{"formula": "BiNbO4", "sg": "P2/c", "xc": "r2SCAN", "volume [Å³ per atom]": 13.2, "experiment": "BiNbO4 (P-1): volume 13.55 Å³/atom (diffraction)"}
{"formula": "InPd2Sr", "sg": "P6_3/mmc", "case": "+1% uniaxial strain along [11-20]", "xc": "r2SCAN", "volume [Å³ per atom]": 23.8}
{"formula": "Zn2ZrSc", "sg": "P4/mmm", "xc": "optB86b-vdW", "volume [Å³ per atom]": 18.2}
{"formula": "AlGa4P2As3", "sg": "R3m", "xc": "r2SCAN", "volume [Å³ per atom]": 21.8}
{"formula": "AlLuSi2O7", "sg": "C2", "xc": "MACE-MPA-0 (machine-learned potential)", "volume [Å³ per atom]": 11.0}
{"formula": "TeS2", "sg": "C2", "case": "+1.2% biaxial strain in the (100) plane", "xc": "rev-vdW-DF2", "remark": "doubtful: it relaxed to a cell whose proportions differ from the given one's by over 8%", "volume [Å³ per atom]": 25.6}
{"formula": "Zn3Sc2Ge", "sg": "R-3m", "xc": "r2SCAN", "volume [Å³ per atom]": 16.7}
{"formula": "AlGa2N3", "sg": "I-4m2", "case": "+1.6% uniaxial strain along [110]", "xc": "PET-OMAD-S (machine-learned potential)", "volume [Å³ per atom]": 11.1}
{"formula": "Al4InNAs4", "sg": "R3m", "xc": "r2SCAN", "volume [Å³ per atom]": 21.2}
{"formula": "KNaZnTe2", "sg": "I-4m2", "xc": "MS2", "volume [Å³ per atom]": 31.1}
{"formula": "Tl2Au2Se3S", "sg": "Amm2", "case": "+2.4% uniaxial strain along [010]", "xc": "PBEsol", "volume [Å³ per atom]": 25.8}
{"formula": "GaScO3", "sg": "R32", "xc": "PBEsol", "volume [Å³ per atom]": 10.6}
{"formula": "ordered CdSe0.5Te0.5", "sg": "I-42d", "case": "at 1.5 GPa", "xc": "MS1", "volume [Å³ per atom]": 31.0}
{"formula": "GaSe2", "sg": "P1", "xc": "PBEsol", "volume [Å³ per atom]": 24.0}
{"formula": "AuNi4Sc", "sg": "F-43m", "case": "+3.6% uniaxial strain along [111]", "xc": "r2SCAN", "volume [Å³ per atom]": 13.1}
{"formula": "BiAlO4", "sg": "Cmmm", "xc": "SevenNet-l3i5 (machine-learned potential)", "volume [Å³ per atom]": 11.7}
{"formula": "Pb4SeS2Te", "sg": "Cmmm", "xc": "revM06", "volume [Å³ per atom]": 30.0}
{"formula": "ZnTaMg", "sg": "P4/nmm", "xc": "HISS+SOC", "volume [Å³ per atom]": 17.6}
{"formula": "Zr2Ta3Sc", "sg": "P-62m", "xc": "PBEsol", "volume [Å³ per atom]": 19.8}
{"formula": "ZnHg2SeTe2", "sg": "Imm2", "case": "at 4.5 GPa", "xc": "PBEsol", "volume [Å³ per atom]": 27.9}
{"formula": "In2RuHf3", "sg": "P4/mmm", "xc": "LAK", "volume [Å³ per atom]": 21.0}
{"formula": "Rh2BaSi", "sg": "R-3m", "xc": "LDA", "volume [Å³ per atom]": 20.1}
{"formula": "ZnN6", "sg": "C2", "case": "+2% uniaxial strain along [100]", "xc": "PET-MAD-S 1.6 (machine-learned potential)", "volume [Å³ per atom]": 14.5}
{"formula": "RuInNaH6", "sg": "P312", "xc": "SevenNet-0+D3(BJ) (machine-learned potential)", "volume [Å³ per atom]": 10.6}